Calculated properties

* Ni25Si9 (P-3), (01-13) surface, no spin: r²SCAN γ_surf 2.3 J/m^2
* NdMg2Ga4 (Immm): r²SCAN density 5.29 g/cm³, decomposition energy (negative if stable) 5 meV atom⁻¹, density of states at the Fermi energy 0.35 per eV per atom
* ZnAlSbTe (Pmn21): G0W0@r2SCAN (with r2SCAN's spin-orbit coupling added) minimum vertical band gap from one-shot GW with spin-orbit coupling 2.25 eV, calculated energy of the minimum direct gap above Eg in G₀W₀ with SO coupling 0.02 eV
* defect stannite zinc gallium selenide (I-42m): r²SCAN formation energy -0.8 eV atom⁻¹
* ZnBeS2 (R3m): r²SCAN optical dielectric constant calculated with r2SCAN 5.18
* T′-La2CuO4 (I4/mmm): r²SCAN mean atomic volume 14 Å^3/atom [measured: La2CuO4 (Cmce): volume = 13.63 Å³/atom (diffraction)]
* Sc3SbO (Pm-3m): HSE06 calculated bandgap 0.0 eV
* NaMg32Pt16Sn15 (Fmm2): PBEsol net magnetization 0.0 μB/atom
* Cu3TaSe2S2 (Cmm2): HSEsol formation energy -0.7 eV atom⁻¹
* thallium gallium telluride (TlGaTe2) (I4/mcm): HSE06 formation energy -0.5 eV atom⁻¹
* BaAg2MnV2O8 (P-3): r2SCAN+rVV10 (remark: the magnetic order is undecided) net magnetization 0.4 μB/atom
* Sc2CO(10-14) slab (R-3m): r2SCAN+rVV10 work function Φ 3.4 eV